{"compound": "indium sulfide In2S3", "space_group": "R-3c, no. 167", "method": "an independent-particle absorption spectrum (r²SCAN+rVV10, shifted to HSE06's gap)", "calculated optical absorption edge minus bandgap [eV]": 0.48, "birefringence at 589 nm": 0.067, "optical constant n at 589 nm": 3.03, "experiment": "In2S3 (γ, P-3m1): refractive index 3.06 (300 K, As-doped)"}
{"compound": "sodium lanthanum oxide Na3LaO3", "space_group": "Pm-3m, no. 221", "system": "gap: own, wavelength: 589, thickness: 500", "method": "r2SCAN meta-GGA", "calculated optical absorption edge minus bandgap [eV]": 0.17, "calculated Kane energy at the minimum direct band gap [eV]": 0.38, "optical constant n at 589 nm": 1.90, "birefringence at 589 nm": 0.000}
{"compound": "HgCdBe2S4", "space_group": "I-42m", "method": "an independent-particle absorption spectrum (r²SCAN+rVV10, shifted to HSE06's gap)", "calculated optical absorption edge minus bandgap [eV]": 0.04, "birefringence at 589 nm": 0.121, "optical constant n at 589 nm": 2.55}
{"compound": "wurtzite ZnO", "space_group": "P63mc, no. 186", "method": "an independent-particle absorption spectrum (r²SCAN, shifted to HSE06's gap)", "calculated optical absorption edge minus bandgap [eV]": 0.01, "birefringence at 589 nm": 0.003, "optical constant n at 589 nm": 2.06, "experiment": "size of the birefringence 0.016 (zincite, at 589 nm, natural crystal, 99.63% ZnO), refractive index 2 (zincite)"}
{"compound": "InAlSb2", "space_group": "P-4m2", "method": "an independent-particle absorption spectrum (r²SCAN+rVV10, shifted to HSE06's gap)", "calculated optical absorption edge minus bandgap [eV]": 0.10}
{"compound": "mullite-type Ga4Bi2O9", "system": "gap: own, wavelength: 580, thickness: 500", "method": "r2SCAN meta-GGA", "calculated optical absorption edge minus bandgap [eV]": 0.28, "calculated Kane energy at the minimum direct band gap [eV]": 0.00, "optical constant n at 580 nm": 2.08, "birefringence at 580 nm": 0.030, "experiment": "refractive index 2.113 (at 580 nm, middle principal value, prism method)"}
{"compound": "Mg2TeSe", "space_group": "R3m", "method": "an independent-particle absorption spectrum (r²SCAN+rVV10, shifted to HSE06's gap)", "calculated optical absorption edge minus bandgap [eV]": 0.53, "birefringence at 589 nm": 0.010, "optical constant n at 589 nm": 2.31}
{"compound": "double perovskite MnMgLa2O6", "system": "gap: HSE06, wavelength: 193, thickness: 500", "method": "an independent-particle absorption spectrum (r²SCAN+U, shifted to HSE06's gap)", "calculated optical absorption edge minus bandgap [eV]": 0.22, "optical constant n at 193 nm": 2.54, "birefringence at 193 nm": 0.116}